With PET-OMat-S (machine-learned potential), we obtain for Pb$_4$S$_3$Se (space group Cmmm, no. 65) a volume of 27.8 Å³ per atom.

With RPBE, we obtain for SnGeTe$_2$ (space group R3m, no. 160) a volume of 32.7 Å³ per atom.

Calculations on HfO$_2$ (hafnium dioxide) (space group P4$_2$/nmc, no. 137) with PET-OMAD-S (machine-learned potential) yield a volume of 10.9 Å³ per atom. As measured, HfO2 (P21/c) has a volume of 11.53 Å³/atom (diffraction).

With PBEsol, we obtain for Ca2VPtO6 (space group C2/m) a volume of 10.9 Å³ per atom.

With SevenNet-0 (machine-learned potential), we obtain for In$_4$N$_3$Sb (space group P3m1, no. 156) (at 2 GPa) a volume of 19.1 Å³ per atom.

Calculations on MnFe$_2$Ni$_3$ (space group P2/m, no. 10) (+3% biaxial strain in the (001) plane) with MACE-MPA-0 (machine-learned potential) yield a volume of 12.1 Å³ per atom.

With r2SCAN, we obtain for TlAlSSe (space group R3m, no. 160) (+0.75% biaxial strain in the (0001) plane) a volume of 22.6 Å³ per atom.

Calculations on TiNbNO$_3$ (space group P2$_1$, no. 4) with PBEsol yield a volume of 10.1 Å³ per atom.